Q: What does HSE06+D3 give for xenon [Im-3m] (at 1.5 GPa)?
A: The volume is 52.0 Å³ per atom.

Q: What does optB86b-vdW give for LiZrCoSi [P-43m] (remark: doubtful: it includes the strain energy of another functional's geometry)?
A: The energy relative to the F-43m order is 181.8 meV/atom.

In experiments on CO2 (Pa-3) at ambient pressure, the volume is 14.82 Å³/atom (150 K, diffraction).
Q: What does r²SCAN+D3(BJ) give for carbon dioxide [Pa-3] (at 4 GPa)?
A: The volume is 11.4 Å³ per atom.

Task: estimate the HSE result for HgMgSeTe [Pmn21].
Answer: mean electron effective mass 0.12 electron masses

Task: estimate the MACE-MPA-0 (machine-learned potential) result for V5Ru2Fe [I4/mmm] (+2% uniaxial strain along [001]).
Answer: volume 13.2 Å³ per atom

Task: estimate the r²SCAN result for Sc2CuAgO4 [P-6m2].
Answer: elastic constant C33 372.2 GPa, elastic constant C44 14.09 GPa and Poisson's ratio (Hill average) 0.364

As measured, FePt3 (Pm-3m) at ambient pressure has a volume of 14.42 Å³/atom (diffraction).
Task: estimate the MEAM (force field) result for L12 FePt3 [Pm-3m] (at 10 GPa) (remark: not the ground state).
Answer: volume 13.7 Å³ per atom

Q: What does GGA-PBEsol give for B5Al3PSb7 [Pmm2]?
A: The formation energy is 0.29 eV per atom.

Task: estimate the MS2 result for 4H-zinc monoselenide (started as P63mc (form 2)) (remark: doubtful: it includes the strain energy of another functional's geometry).
Answer: energy relative to the P63mc (form 1) structure 0.840 meV/atom

Task: estimate the GGA-PBEsol result for Ti3Co2Al3 [P-62m].
Answer: lowest optical phonon at the zone centre (negative if imaginary) 161.3 cm⁻¹

Experimentally, W (phase not stated) has a band gap of 0 eV (a metal, no gap).
Task: estimate the MN12-SX result for W [Fd-3m].
Answer: calculated band gap 0.00 eV

Task: estimate the GGA-PBEsol result for gamma-dinickel orthosilicate (at 20 GPa).
Answer: net magnetic moment 0.57 μB per atom

Task: estimate the MACE-MPA-0 (machine-learned potential) result for Ti8AgAuAl6 [I4/mmm].
Answer: volume 16.4 Å³ per atom

Task: estimate the r²SCAN result for RuTi4Al5 [P4/mmm].
Answer: density of states within about 0.2 eV of the Fermi level 0.756 states/eV per atom, shear modulus (Hill average) 77.91 GPa, Young's modulus (Hill average) 194.6 GPa, elastic constant C11 227.8 GPa, elastic constant C12 68.09 GPa and elastic constant C13 103.8 GPa

Task: estimate the GGA-PBEsol result for Yb2CN2Cl2 [C2/m].
Answer: mean electron effective mass 1.00 electron masses

Q: What does r²SCAN give for Ti3Sn [Pm-3m]?
A: The density of states within about 0.2 eV of the Fermi level is 1.226 states/eV per atom, the shear modulus (Hill average) is 50.00 GPa, the Young's modulus (Hill average) is 131.9 GPa, the elastic constant C11 is 144.7 GPa, the elastic constant C12 is 109.5 GPa and the elastic constant C44 is 97.20 GPa.

Q: What does GGA-PBEsol give for SnPtS4 [P-4m2]?
A: The volume is 21.7 Å³ per atom.

Task: estimate the SCAN result for KVS2O8 [C2/m].
Answer: net magnetic moment 0.17 μB per atom

Q: What does HSE give for Ag2In2GaSn3 [C222] (+2% biaxial strain in the (100) plane) (remark: doubtful: it relaxed to a cell whose proportions differ from the given one's by over 8%)?
A: The density of states within about 0.2 eV of the Fermi level is 0.342 states/eV per atom, the energy relative to the unstrained cell is 4.015 meV/atom and the mean in-plane stress, positive in tension is 1.506 GPa.

Q: What does DFT-LDA give for KAs4N3O6 [P6/mmm]?
A: The formation energy is -1.11 eV per atom.

When C40H24S2 (P-1) is measured, the optical gap is 1.81 eV (film, UV-vis absorption onset).
Task: estimate the rVV10 result for C40H24S2 [P-1] (at 3 GPa).
Answer: calculated smallest direct gap 0.537 eV

Q: What does OFR2 give for Cu2HgSiS4 [I-42m] (at 4 GPa)?
A: The mean electron effective mass is 0.17 electron masses.

Task: estimate the r²SCAN+D3(BJ) result for As4SO7 [P-1] (at 4.5 GPa).
Answer: longest distance from S to its first shell of neighbours 2.019 Å and change in volume -14.90 %

Q: What does evGW0@r²SCAN give for LiLa2AuO2S2 [P-4m2]?
A: The calculated band gap is 2.79 eV.

Q: What does HSE give for LiIrS2 [P-3m1]?
A: The calculated band gap is 2.18 eV.

In the lab, unstrained Fe0.25Ni0.75 (Pm-3m) shows an ordered moment of 3.1 μB (single crystal, for Fe, 300 K, atomically ordered, neutron scattering). In the lab, unstrained FeNi3 (Pm-3m) shows a magnetic anisotropy constant of -0.0025 MJ/m³ (slowly cooled, ordered).
Q: What does rVV10 give for FeNi3 [P4/mmm] (on the lattice of FePt3)?
A: The density of states within about 0.4 eV of the Fermi level is 1.770 states/eV per atom, the spin polarisation near the Fermi level is -14.43 %, the largest spin moment on one atom is 3.332 μB, the magnetocrystalline anisotropy (positive for an easy axis) is 0.024 meV/atom, the magnetocrystalline anisotropy per volume (positive for an easy axis) is 0.248 MJ/m³ and the orbital moment of the most magnetic element is 0.090 μB.

Q: What does r²SCAN give for HfZr2N [Cmc21] (-3% biaxial strain in the (010) plane)?
A: The lattice constant a is 3.135 Å, the lattice constant b is 17.40 Å, the lattice constant c is 5.043 Å, the density is 9.054 g/cm³, the mean distance to the nearest neighbour is 2.218 Å and the shortest distance from N to its first shell of neighbours is 2.160 Å.

Task: estimate the HSE result for Al2Hf2O7 [C2/m].
Answer: formation energy -3.17 eV per atom

Measurements on Bi2Se2Te (alloy, R-3m) find a band gap of 0.25 eV (ARPES at 10-80 K).
Task: estimate the TPSS result for Bi2Se2Te [I4/mmm].
Answer: calculated band gap 0.00 eV

Q: What does rev-vdW-DF2 give for Zr2WReS8 [Pmm2]?
A: The calculated band gap is 0.00 eV.

Q: What does HSE give for NaAg2AlF6 [Fm-3m] (at 6 GPa) (remark: doubtful: two programs disagree under PBEsol)?
A: The hole mass (harmonic mean over directions) is 3.117 m_e.

Q: What does mTASK give for Li2SrNb2O7 [I4/mmm]?
A: The calculated smallest direct gap is 3.067 eV.